Calculated properties

When Ti2SnPb3O9 (P4/mmm) is calculated with DFT (PBEsol), the energy of formation is -2.08 eV per atom.
We ran rev-vdW-DF2 on ZrMoS4 (P3m1) and found that its energy of formation is -1.14 eV per atom.
We ran DFT (PBEsol) on Sn2CaBaO6 (P4/mmm) and found that its energy of formation is -2.27 eV per atom.
When monoclinic HfO2 (P21/c) is calculated with DFT (PBE), the energy of formation is -3.47 eV per atom. As measured, it has a formation enthalpy of -3.955 eV/atom (298 K, Barin thermochemical tables).
We ran DFT (PBEsol) on TiGeSi2O8 (Imm2) and found that its energy of formation is -2.56 eV per atom.
We ran MS2 on CePb2TaO6 (R3) (remark: doubtful: it includes the strain energy of another functional's geometry) and found that its energy of formation is -2.36 eV per atom.
We ran RPBE on Ga2NP (P-6m2) (remark: doubtful: it includes the strain energy of another functional's geometry) and found that its energy of formation is 0.38 eV per atom.
When V2Pb2Te5 (P-3m1) is calculated with r2SCAN+rVV10 (remark: doubtful: it includes the strain energy of another functional's geometry), the energy of formation is -0.38 eV per atom.